Computed values

Compound & Symmetry & System & Functional & Remark & Average volume per atom [Å³ per atom] & expt. \\
\hline
monoclinic Ga₄AlAsPSb₃ & Cm, #8 & -3% uniaxial strain parallel to [001] & PET-MAD-S 1.6+D3(BJ) (machine-learned potential) & - & 24.9 & - \\
ScInN2 & R-3m & - & LDA & - & 11.7 & - \\
tetragonal Ca₂PbMnO₆ & I4/m, #87 & - & PET-OMat-S (machine-learned potential) & - & 12.5 & - \\
WMoN2 & P-6m2 & +2% biaxial strain in the (0001) plane & PET-MAD-S 1.6 (machine-learned potential) & - & 10.4 & - \\
Bh CoPt & P-6m2 & at 4 GPa & PBEsol & - & 12.9 & CoPt (P4/mmm) at ambient pressure: volume = 13.34 Å³/atom (diffraction) \\
tetragonal CrZrCN & P4/mmm, #123 & - & PBEsol & not the ground state & 10.8 & - \\
tetragonal MnPt₂Ni₉ & P4/mmm, #123 & - & PET-OMat-S (machine-learned potential) & - & 11.8 & - \\
monoclinic Na₄SiCS₆ & C2, #5 & - & PET-OMat-S+D3(BJ) (machine-learned potential) & - & 21.0 & - \\
rhombohedral MgScGaO₄ & R3m, #160 & - & SevenNet-l3i5 (machine-learned potential) & - & 11.6 & - \\
AgSbSe2 & P4/mmm & -0.75% uniaxial strain along [110] & LDA & - & 22.6 & - \\
orthorhombic Ba₂SrTi₃O₉ & Cmmm, #65 & - & SevenNet-l3i5 (machine-learned potential) & - & 12.8 & - \\
marcasite iron ditelluride & Pnnm, #58 & - & SevenNet-0 (machine-learned potential) & - & 21.3 & volume = 21.44 Å³/atom (diffraction) \\
Li2BiNbO6 & R-3 & - & PBEsol & - & 11.2 & - \\
orthorhombic Hg₃SSeTe & Imm2, #44 & - & Stillinger-Weber (force field) & - & 28.8 & - \\
rhombohedral K₄PI & R3̄m, #166 & - & PBEsol & - & 43.1 & - \\
trigonal TiTa₂WCo₈ & P3m1, #156 & - & MACE-MPA-0 (machine-learned potential) & - & 12.5 & - \\
ZnSn5O6 & P4mm & - & r2SCAN+D3(BJ) & - & 17.1 & - \\
In2GaP2As & P3m1 & - & PBEsol & - & 24.5 & - \\
orthorhombic AuSn₂ & Pbca, #61 & -0.75% (001) biaxial strain & PET-MAD-S 1.6 (machine-learned potential) & - & 25.0 & unstrained AuSn2 (Pbca): volume = 23.72 Å³/atom (diffraction) \\
orthorhombic TlRbAu₂O₄ & Amm2, #38 & - & PBEsol & - & 20.4 & - \\
monoclinic Ni₄SiV₃ & Pm, #6 & - & PBEsol & - & 11.4 & - \\
In4PAs2Sb & Pm & - & MACE-MPA-0 (machine-learned potential) & - & 30.4 & - \\
tetragonal Hf₃TiO₈ & P4̄m2, #115 & - & r2SCAN & - & 10.7 & - \\
AlV & P-6m2 & +1.5% biaxial strain in the (0001) plane & PBEsol & - & 14.5 & - \\
trigonal Zr₃WMo₂N₆ & P3m1, #156 & at 10 gigapascals & PBE & - & 10.9 & - \\
tetragonal GeWO₅ & I4mm, #107 & - & r2SCAN & - & 16.1 & - \\
hexagonal ReVS₂Se₂ & P6̄m2, #187 & - & PBE+D3(BJ) & - & 17.1 & - \\
β-LaSc₃B₄O₁₂ & - & - & PBE & - & 11.4 & LaSc3B4O12 (Cc): volume = 11.10 Å³/atom (diffraction) \\
fluorite cadmium fluoride & - & at 8 gigapascals & PBE+D3 & - & 12.7 & CdF2 (Fm-3m) at ambient pressure: volume = 13.03 Å³/atom (diffraction) \\
bcc iron & - & - & PBE & - & 11.5 & volume = 11.64 Å³/atom (10 K, diffraction) \\
TiCuRu2 & R3m & - & PET-OMat-S (machine-learned potential) & - & 14.2 & - \\
orthorhombic NaZnHBr₂ & Pmmm, #47 & at 10 gigapascals & PBE & - & 17.1 & - \\